DFT results

| Crystal | Space group | Case | Method | Remark | Result | measured |
|---|---|---|---|---|---|---|
| CoZnSn | - | (100) slab, about 10 Å thick (on the ordered crystal's own axes) | LDA | - | electron work function 4.5 eV | - |
| TbCoO3 | Pnma | - | PBEsol | - | volume per atom 10 Å³ per atom | volume 10.42 Å³/atom (diffraction) |
| MgRh2In | Fm-3m | - | HSE06 | - | theoretical E_g 0.0 eV | - |
| Sr2CoTcO6(100) surface | I4/m | 8.2 Å film | HISS | not the ground state | total magnetic moment per atom 0.2 μB per atom | - |
| CaMg2PAs | P3m1 | neutral Mg vacancy (next to 1 As and 3 P), 30-atom cell, from the pure elements | PET-OMat-S+D3(BJ) (machine-learned potential) | - | defect formation enthalpy ΔH_f 3.5 eV | - |
| AgMnSe2 | R3m | magnesium replacing manganese, 1 in 7 | r2SCAN | not the ground state | mean density of states in a window of roughly ±0.4 eV centred on E_F 0.333 states/eV per atom; spin polarization P close to the Fermi level 94.32 %; total spin magnetic moment of the cell 23 μB; largest atomic spin magnetic moment 4.005 μB | - |
| Sr2YO3 | C2/m | - | HISS | - | mean density of states in a window of roughly ±0.4 eV centred on E_F 0.200 states/eV per atom | - |
| LaRh6Si3Sb | P-6m2 | germanium replacing silicon, 1 in 9 | r2SCAN | - | unit-cell parameter a 7.214 Å; c lattice constant 3.874 Å; mean dopant–neighbour distance over the 10 closest atoms 2.742 Å; ΔV/V (per-atom volumes) 0.514 % | - |
| Ti5MoZn4 | P4/mmm | neutral molybdenum on the titanium site (site 3 of 3), 40-atom cell, from the pure elements | PBEsol | - | defect formation enthalpy ΔH_f 0.4 eV | - |
| MgLaPd2Ge2(10-10) surface | P-3m1 | 7.5 Å film | r2SCAN | - | electron work function 4.5 eV | - |
| Ta3Ni4(100) surface | I4/mmm | 6.3 Å film | r2SCAN | - | electron work function 4.1 eV | - |
| Ag2HgBr2I2 | P2 | - | HSE06 | - | theoretical largest eigenvalue gap in the neighborhood of the Fermi level 2.227 eV; theoretical energy separation between the highest filled and lowest empty states 2.227 eV | - |